First-principles data

Bi1 I1 Mg1 S2 (space group No. 12) by DFT (PBEsol) => orientationally averaged refractive index in the long-wavelength limit 2.912
wurtzite BeO, +2% uniaxial strain along [1-100] by DFT (PBEsol) => εs 7.3; vs measured: unstrained BeO (P63mc): static permittivity 6.7 (ceramic)
Ni2AlSi (space group Fm-3m), on the lattice of Ru2AlSi by DFT (r2SCAN) => magnetization M 0.00 μB/atom
Al2 As1 Ga1 N2 (space group No. 119) by MS1 => formation enthalpy -0.54 eV atom⁻¹
Pt5 Sn1 (space group No. 12) by TPSS => theoretical E_gap 0.00 eV
Nb1 P2 V1 (space group No. 26) by DFT (PBEsol) => formation enthalpy -0.91 eV atom⁻¹
Au1 Ni1 Pt8 (space group No. 83) by HISS (remark: doubtful) => magnetization M 0.50 μB/atom
In1 O2 S1 Ti4 (space group No. 187) by DFT (PBEsol) => cell volume per atom 13.0 A^3/atom
InAl3Sb4 (space group P3m1), +3% biaxial strain in the (11-20) plane by PET-OMat-S (machine-learned potential) => E(ε) − E(0) 15.62 meV/atom, direction-averaged in-plane stress σip (positive for tension) 2.570 GPa
Y2TeSe (space group R3m), +1.5% uniaxial strain along [11-20] by hybrid DFT (HSE06) => theoretical E_gap 0.00 eV
Ge1 S2 (space group No. 92) by DFT (LDA) => cell volume per atom 21.5 A^3/atom; vs measured: Ge1 S2 (I-42d): volume 22.88 Å³/atom (diffraction)
Ga1 Ti3 Zn2 (space group No. 123), -0.75% biaxial strain in the (001) plane by DFT (PBEsol) => theoretical E_gap 0.00 eV
IrAg7 (space group Fm-3m), -1.5% biaxial strain in the (001) plane by hybrid DFT (HSE06) => theoretical E_gap 0.00 eV
Sn1 Ta1 Zr1 (space group No. 129) by vdW-DF3-opt2 => DOS within ~0.2 eV of EF 0.517 states/eV per atom
Ge2 N4 Sn1 (space group No. 74) by DFT (r2SCAN) => formation enthalpy 0.08 eV atom⁻¹
Ag1 Al3 Ba1 (space group No. 107), on the lattice of BaAgGa3 by MS1 => DOS within ~0.2 eV of EF 0.454 states/eV per atom
KLiMgSe2 (space group I-4m2) by vdW-DF-cx => formation enthalpy -1.38 eV atom⁻¹
Cd2 Mg2 S1 Te3 (space group No. 25) by hybrid DFT (HSE06) => theoretical E_gap 1.93 eV
K1 Li1 O1 (space group No. 64) by r2SCAN+D3(BJ) (remark: without LO-TO splitting) => top zone-centre optical mode 700 1/cm
C1 N2 Ti1 V2 (space group No. 164) by hybrid DFT (HSE06) (remark: without LO-TO splitting) => top zone-centre optical mode 699 1/cm
TiTa2Nb3 (space group P4/mmm), -3% uniaxial strain along [110] by CHGNet 0.3.0 (machine-learned potential) => E(ε) − E(0) 2.164 meV/atom, uniaxial stress σ (positive in tension) -1.462 GPa
SrAu2GeS2Se2 (space group C2) by DFT (r2SCAN) (remark: without LO-TO splitting) => top zone-centre optical mode 375 1/cm
Mg2Sn4S5Se (space group Pmm2) by hybrid DFT (HSE06) => theoretical smallest valence-to-conduction band gap at the same k-point 0.920 eV
As1 Br2 Cl4 K2 Na1 (space group No. 139) by DD-r2SCANH => theoretical smallest valence-to-conduction band gap at the same k-point 5.114 eV